C22H16N2O (P1): theory against experiment

Volume: calculated: r2SCAN+rVV10 9.35 Å³/atom | lab: 9.95 Å³/atom (293 K, diffraction)